Calculated properties

r2SCAN+D3(BJ)-ATM predicts that Ag2I4Te (I4/m, No. 87) (under biaxial strain of -1.6% in the (100) plane) has an E_strained − E_unstrained of 1.950 meV/atom and a mean in-plane stress σ∥ (positive = tensile) of -0.549 GPa.

optB86b-vdW predicts that S2Sb2Te (R3m, No. 160) (remark: doubtful: it includes the strain energy of another functional's geometry) has a formation energy per atom of -0.30 eV atom⁻¹.

rVV10 gives As3I4SbTe4 (Cm, No. 8) a cell volume per atom of 34.9 Å^3/atom.

OFR2 gives Cu2MgSc (Fm-3m, No. 225) (under biaxial strain of +1% in the (111) plane) a density of electronic states g(E) within roughly 0.2 eV on either side of the Fermi level of 0.655 states/eV per atom, a Fermi velocity averaged over the Fermi surface of 5.127 10⁵ m/s, an E_strained − E_unstrained of 1.339 meV/atom and a mean in-plane stress σ∥ (positive = tensile) of 1.823 GPa.

DFT-PBEsol predicts that Fe2V (Immm, No. 71) (remark: doubtful) has a net spin moment of 1.06 μB per atom.

DFT (LDA) gives Na2Rh (Fm-3m, No. 225) a net spin moment of 0.09 μB per atom.

DFT-PBEsol predicts that CsNaP2Zn2 (P-3m1, No. 164) (remark: doubtful) has a static εr of 14.6.

MS-PBEl gives nickel(II) sulfide (NiS) (Fm-3m, No. 225) a density of electronic states g(E) within roughly 0.4 eV on either side of the Fermi level of 0.656 states/eV per atom.

DFT-r2SCAN gives Ag2Si (R-3m, No. 166) a cell volume per atom of 17.4 Å^3/atom.

Measurements on Zn2GeO4 (R-3) find a density of 4.823 g/cm³. DFT-HSE06 gives zinc germanate (Zn2GeO4) (Cmmm, No. 65) a mass density of 6.056 g/cc, a mean nearest-neighbour (NN) spacing of 1.887 Å, a unit-cell parameter a of 5.472 Å, a length of lattice vector b of 8.791 Å, a lattice parameter c of 3.048 Å and an avg. NN distance at the Ge site (6 neighbors) of 1.935 Å.

DFT-PBEsol gives CaGa2Si2 (P-3m1, No. 164) a density of electronic states g(E) within roughly 0.2 eV on either side of the Fermi level of 0.210 states/eV per atom, a Drude ħω_p (rms average over x, y and z) of 3.454 eV, an in-plane Drude plasma frequency of 3.791 eV, a ρ0λ averaged over transport directions of 29.54 10⁻¹⁶ Ω m² and a product of resistivity and electron mean free path in the ab plane of 24.99 10⁻¹⁶ Ω m².

As measured, MgGeO3 (Pbca) has an optical gap of 5.68 eV (polycrystal, 295 K, diffuse reflectance). DD-RSH-CAM predicts that magnesium metagermanate (MgGeO3) (P2_1/m, No. 11) has a calculated Eg^dir of 7.808 eV.

mBEEF predicts that Au4Ti (I4/m, No. 87) (under biaxial strain of +0.8% in the (110) plane) has an E_strained − E_unstrained of 1.331 meV/atom and a mean in-plane stress σ∥ (positive = tensile) of 1.450 GPa.

r2SCAN+SOC gives stannite-type Cu2HgS4Sn (under biaxial strain of +1.5% in the (001) plane) an E_strained − E_unstrained of 2.094 meV/atom and a mean in-plane stress σ∥ (positive = tensile) of 1.042 GPa.

DFT-r2SCAN gives AsGaHK (P3m1, No. 156) a formation energy per atom of -0.50 eV atom⁻¹.

GFN1-xTB (tight binding) gives NbSe4Ti (P2/m, No. 10) (under biaxial strain of -2% in the (001) plane) (remark: doubtful: the cell isn't fully relaxed) a cell volume per atom of 17.1 Å^3/atom.